Calculated properties

r2SCAN+rVV10 predicts that PbCrO3 [R-3] has a largest atomic moment of 1.81 μB, a magnetisation of 0.33 T, a size of the spin polarisation at Fermi level of 100 % and a lead of parallel spins over the best other order of 15 meV per magnetic atom. In the lab, PbCrO3 (cubic perovskite, Pm-3m) shows an ordered moment of 2.2 μB (powder, for Cr, neutron diffraction). DFT (r2SCAN) gives LiAsSe<sub>2</sub> [Pca2<sub>1</sub>, no. 29] a calculated band gap of 1.04 eV. Experiment gives LiAsSe2 (Cc) a band gap of 1.06 eV (powder). DFT (r2SCAN) predicts that Ni<sub>2</sub>Re<sub>3</sub>W<sub>2</sub>Ta<sub>2</sub> [I4/mmm, no. 139] has a volume of 14.7 Å³/atom. DFT (r2SCAN) gives ordered Hg<sub>0.2</sub>Cd<sub>0.8</sub>O [C2, no. 5] a calculated least direct gap of 0.34 eV.